r²SCAN predicts that Sc6RuBi2 (P-62m) has a formation energy of -0.6 eV per atom.
r²SCAN predicts that Ta3Nb3Pt2 (R32) has a formation energy of -0.5 eV per atom.
r²SCAN gives Na3GaP2 (Ibam) a formation energy of -0.5 eV per atom.
r²SCAN predicts that Sr2CeN2Cl2 (I4/mmm) has a formation energy of -2.0 eV per atom.
r²SCAN predicts that La2Cu2Ag (P4/mbm) has a formation energy of -0.2 eV per atom.
r²SCAN predicts that AgMgAsO4 (I-4) has a formation energy of -1.6 eV per atom.
r²SCAN predicts that AlS (Pnnm) has a formation energy of -1.0 eV per atom.
r2SCAN+rVV10 gives TlCdTeBr (P3m1) a formation energy of -0.7 eV per atom.
r2SCAN+rVV10 gives Cs3AcU2Se6 (C2/m) a formation energy of -1.8 eV per atom.
r²SCAN gives Pd4CuSb2 (P4/mmm) a formation energy of -0.3 eV per atom.
r²SCAN predicts that Pd6PtCu5 (P2/m) has a formation energy of -0.1 eV per atom.
r²SCAN predicts that Sc2MgAg3 (P-3m1) has a formation energy of -0.3 eV per atom.
r2SCAN+rVV10 gives BaLaSb2Te6 (P21/c) a formation energy of -1.0 eV per atom.
r²SCAN gives Nb2V3Fe (R-3m) a formation energy of -0.1 eV per atom.
r2SCAN+U gives CrHfTaO6 (P4_2nm) a formation energy of -3.2 eV per atom.
r2SCAN+rVV10 gives HgGaSCl (P3m1) a formation energy of -0.8 eV per atom.
r²SCAN gives FeNi (P-6m2) a formation energy of 0.0 eV per atom.
r2SCAN+rVV10 gives IrIn3F (Cmmm) a formation energy of -0.8 eV per atom.
r²SCAN gives Co4Ga3Sn (R-3m) a formation energy of 0.0 eV per atom.
r2SCAN+U gives NiAl2O4 (Cm) a formation energy of -2.8 eV per atom. As measured, NiAl2O4 (Fd-3m) has a formation enthalpy of -1921 kJ/mol (298 K, Kubaschewski's thermochemical tables).
r2SCAN+rVV10 predicts that CsCrPuS3 (Cmcm) has a formation energy of -1.6 eV per atom.
r²SCAN gives ZnIrF6 (P-31c) a formation energy of -2.0 eV per atom.
r²SCAN predicts that Ru4Rh5 (I4/mmm) has a formation energy of 0.0 eV per atom.
r²SCAN gives CeZnF6 (R-3) a formation energy of -3.4 eV per atom.